Simulation summary

DFT-LDA gives zinc-blende cadmium selenide (-3% [110] uniaxial strain) a theoretical direct band gap of 0.265 eV. Measurements on unstrained CdSe (zincblende, F-43m) find a band gap of 1.7 eV (300 K).
r2SCAN+rVV10 predicts that Zr5Co (P4/mmm, #123) (+3% shear deformation between [100] and [001]) has a N(E) within ~0.2 eV of EF of 1.050 states/eV per atom, an elastic strain energy of 2.814 meV/atom and a tangential stress of 1.448 GPa.
WC predicts that RbYSe2 (R-3m, #166) has an E_form of -1.77 eV per atom.
GGA-PBEsol predicts that ordered Al0.25In0.25Ga0.5OF (Amm2, #38) has an electron effective mass of 0.31 m₀.
AM05 predicts that V3Cu2 (I4/mmm) (at 6 GPa) has a N(E) within ~0.2 eV of EF of 0.709 states/eV per atom.
MACE-MPA-0 (machine-learned potential) gives Nb3VAu4Al4 (C2/m) a bulk modulus of 145 GPa.
GGA-PBEsol gives RbNaTe (P4/nmm) (remark: doubtful; without LO-TO splitting) a highest Γ-point phonon frequency of 190 cm^-1.
PET-OMAD-S (machine-learned potential) predicts that YIn (R-3m, #166) has a cell volume per atom of 25.4 Å^3/atom. Experimentally, YIn (Pm-3m) has a volume of 27.65 Å³/atom (diffraction).